First-principles data

Within GGA-PBEsol, BaRu2Sb2 (I4/mmm, tetragonal) is found to have a V/N of 23.4 Å³/atom.
Within HISS+SOC, CuHg2InTeS3 (P1, triclinic) is found to have a V/N of 25.1 Å³/atom.
Within HSE, HfTaW2Si2 (Fmm2, orthorhombic) is found to have a V/N of 15.6 Å³/atom.
Ca2SeH2 (P-3m1, trigonal) was studied in r²SCAN, where its V/N equals 18.7 Å³/atom.
Within r²SCAN+rVV10+SOC, C3BrN (P21/m) (at 3 GPa) is found to have a V/N of 15.4 Å³/atom.
Within GGA-PBEsol, Be2CdZn2S5 (R3m, rhombohedral) (+1% biaxial strain in the (11-20) plane) is found to have a V/N of 18.3 Å³/atom.
Within OFR2, RhCu4Al5 (P4/m) is found to have a V/N of 12.9 Å³/atom.
MgAl2GeN4 (I-42m, tetragonal) was studied in r²SCAN, where its V/N equals 11.0 Å³/atom.
Within PET-OMat-S (machine-learned potential), LaTlSSe (R3m, rhombohedral) is found to have a V/N of 31.3 Å³/atom.
Within r²SCAN, NaLiZrSe3 (C2/m) is found to have a V/N of 22.5 Å³/atom.
Within r²SCAN+rVV10, GeAl2O4 (Ama2, orthorhombic) is found to have a V/N of 13.5 Å³/atom.
Within MACE-MPA-0+D3(BJ) (machine-learned potential), As3S3O2 (I4/mmm, tetragonal) is found to have a V/N of 15.6 Å³/atom.
Within SevenNet-l3i5 (machine-learned potential), Nb4InC2Se (P-6m2, hexagonal) is found to have a V/N of 15.5 Å³/atom.
Within r²SCAN, HfNb4Mo (Amm2) is found to have a V/N of 18.2 Å³/atom.
Within PET-OMat-S (machine-learned potential), InGa3As3N (Pm) is found to have a V/N of 21.5 Å³/atom.
Within r²SCAN, Ta5W2 (R-3m, rhombohedral) is found to have a V/N of 17.3 Å³/atom.
ZrGeO4 (Cmmm) (+1.6% biaxial strain in the (010) plane) was studied in AM05, where its V/N equals 11.4 Å³/atom. Experimentally, unstrained ZrGeO4 (I41/a) has a volume of 10.41 Å³/atom (diffraction).
Within MACE-MPA-0 (machine-learned potential), Pb3S2Se (I4/mmm, tetragonal) (at 2 GPa) is found to have a V/N of 27.2 Å³/atom.
Within HSE, Sr2Zn4InGaGe2 (Amm2, orthorhombic) is found to have a V/N of 21.5 Å³/atom.
Within GGA-PBEsol, FrAsN2 (Fd-3m, cubic) is found to have a V/N of 17.3 Å³/atom.
Within GGA-PBEsol, In5Br3I2 (C2/m) is found to have a V/N of 36.0 Å³/atom.
Al3BN2P2 (P3m1) was studied in rMS-RPBEl, where its V/N equals 13.3 Å³/atom.
Within r²SCAN+SOC, Ba2Pt3 (R-3m, rhombohedral) is found to have a V/N of 28.4 Å³/atom.
monoclinic barium carbonate (P21/m, monoclinic) was studied in vdW-DF3-opt2, where its V/N equals 15.5 Å³/atom. In experiments on BaCO3 (Pnma), the volume is 15.19 Å³/atom (diffraction).